YTeCl [P63mc]; PET-OMat-S (machine-learned potential) (remark: doubtful: it relaxed to a cell whose proportions differ from the given one's by over 8%); E_f: -1.8 eV/atom
TlI [Cmcm]; PET-OMat-S (machine-learned potential) (remark: doubtful: it includes the strain energy of another functional's geometry); E_f: -0.8 eV/atom; vs measured: formation enthalpy -123.8 kJ/mol (298 K)
In2Ga3AlAs5P [P1]; PBE+D3 (remark: doubtful: it includes the strain energy of another functional's geometry); E_f: -0.3 eV/atom
CdI2-type HfSe₂; PBE+D3(BJ); E_f: -1.3 eV/atom
Hf₂CSi [No. 31]; PBE (remark: doubtful: it includes the strain energy of another functional's geometry); E_f: -0.5 eV/atom
Sn₃Ag₄In₅ [No. 8]; PBE (remark: doubtful: it includes the strain energy of another functional's geometry); E_f: 0.0 eV/atom
MoRuGe₂ [No. 4]; PBEsol; E_f: -0.2 eV/atom
C49 TiSi₂; SevenNet-0 (machine-learned potential); E_f: -0.6 eV/atom; vs measured: TiSi2 (Fddd): formation enthalpy -171 kJ/mol (solute-solvent drop calorimetry)